{"formula": "NiO", "sg": "Fm-3m", "measured": "bulk modulus 205 GPa (bunsenite, single crystal, 298 K, adiabatic)", "xc": "r2SCANh", "bulk modulus [GPa]": 222}
{"formula": "brucite (Mg(OH)₂)", "measured": "bulk modulus 46 GPa (Brillouin scattering)", "xc": "SCAN", "bulk modulus [GPa]": 58}
{"formula": "A15 V₃Si", "sg": "Pm3̄n, cubic", "measured": "bulk modulus 176 GPa (300 K)", "xc": "DFT (PBE)", "bulk modulus [GPa]": 196}
{"formula": "α-Al₂O₃", "measured": "bulk modulus 257 GPa (corundum)", "xc": "AM05", "bulk modulus [GPa]": 241}
{"formula": "Nb₂SnC MAX phase", "measured": "bulk modulus 180 GPa (211 MAX phase, hexagonal, powder, 300 K, high-pressure synchrotron XRD in DAC)", "xc": "r2SCAN+D3", "bulk modulus [GPa]": 178}
{"formula": "Be₃Al₂Si₆O₁₈", "sg": "P6/mcc, hexagonal", "measured": "bulk modulus 181 GPa (beryl, 298 K, adiabatic, isotropic average)", "xc": "revPBE", "bulk modulus [GPa]": 163}
{"formula": "MnB4", "sg": "P21/c", "measured": "bulk modulus 254 GPa (monoclinic, Peierls-distorted, synchrotron powder X-ray diffraction in diamond anvil cell)", "xc": "PBE+D3", "bulk modulus [GPa]": 288}
{"formula": "CePO4", "sg": "P21/c", "measured": "bulk modulus 121 GPa (polycrystal)", "xc": "HSE06+D3", "bulk modulus [GPa]": 125}
{"formula": "calcium copper oxide (Ca₂CuO₃)", "sg": "Immm, orthorhombic", "xc": "r2SCAN, Reuss's bound, as under hydrostatic pressure", "bulk modulus [GPa]": 121}
{"formula": "CaMgSiO₄ olivine", "case": "on the r2SCAN structure", "measured": "bulk modulus 113 GPa (olivine, single crystal, 300 K, isothermal, K' fixed at 4, natural sample with minor Fe, high-pressure X-ray diffraction)", "xc": "RPA", "bulk modulus [GPa]": 110}
{"formula": "Ni₃Sn₄ intermetallic", "sg": "C2/m, monoclinic", "xc": "DFT (PBE)", "bulk modulus [GPa]": 99}
{"formula": "EuF2", "sg": "Fm-3m", "measured": "bulk modulus 64.4 GPa (fluorite, single crystal, 300 K, adiabatic, from single-crystal constants, ultrasonic pulse)", "xc": "DFT (PBEsol)", "bulk modulus [GPa]": 76}
{"formula": "rock-salt MgS", "measured": "bulk modulus 78.9 GPa", "xc": "BLYP", "bulk modulus [GPa]": 68}
{"formula": "β1-Ni₃Si", "xc": "DFT (PBE)", "bulk modulus [GPa]": 214}
{"formula": "γ-Sn₃N₄", "measured": "bulk modulus 158 GPa (powder, high-pressure X-ray diffraction in argon)", "xc": "SCAN", "bulk modulus [GPa]": 185}
{"formula": "SrGeO₃", "sg": "Pm3̄m, cubic", "measured": "bulk modulus 194 GPa (powder X-ray diffraction in a diamond anvil cell)", "xc": "HSE06+D3", "bulk modulus [GPa]": 207}
{"formula": "tetragonal CsPb₂Br₅", "measured": "bulk modulus 11.5 GPa (tetragonal layered, high-pressure diffraction)", "xc": "LDA, Reuss's bound, as under hydrostatic pressure", "bulk modulus [GPa]": 19}
{"formula": "Bi₂Ge₃O₉", "sg": "P6₃/m, hexagonal", "xc": "HSE06+D3", "bulk modulus [GPa]": 53}
{"formula": "Rh", "measured": "bulk modulus 274.68 GPa", "xc": "r2SCAN+D3", "bulk modulus [GPa]": 295}
{"formula": "hcp Co", "measured": "bulk modulus 191.4 GPa (isothermal)", "xc": "revPBE+D3", "bulk modulus [GPa]": 236}
{"formula": "NaCl-type HfC", "measured": "bulk modulus 241 GPa (298 K)", "xc": "AM05", "bulk modulus [GPa]": 255}
{"formula": "rock-salt SmTe", "sg": "Fm3̄m, cubic", "case": "4f electrons in the valence", "measured": "bulk modulus 40 GPa (298 K)", "xc": "r2SCAN+U", "bulk modulus [GPa]": 36}
{"formula": "praseodymium iron phosphide (PrFe₄P₁₂)", "sg": "Im3̄, cubic", "xc": "r2SCAN+D3", "bulk modulus [GPa]": 171}
{"formula": "FeAl", "sg": "Pm-3m", "measured": "bulk modulus 152 GPa (B2)", "xc": "r2SCAN+rVV10", "bulk modulus [GPa]": 111}